MoSSe [P-6m2] by SevenNet-0+D3(BJ) (machine-learned potential) → volume 18.6 Å³ per atom
BiCoS3 [P4mm], +2% uniaxial strain along [001] by PET-OMat-S (machine-learned potential) (remark: doubtful: it relaxed to a cell whose proportions differ from the given one's by over 8%) → energy relative to the unstrained cell 0.839 meV/atom, uniaxial stress, positive in tension 0.642 GPa
O3-NaScO2 [R-3m], -1.5% biaxial strain in the (0001) plane by PBEsol → volume 11.4 Å³ per atom [experiment: unstrained NaScO2 (R-3m): volume 11.77 Å³/atom (diffraction)]
ordered CaSnSe1.5Te1.5 [Cm] by PBE (remark: doubtful: it includes the strain energy of another functional's geometry) → energy of formation -0.77 eV per atom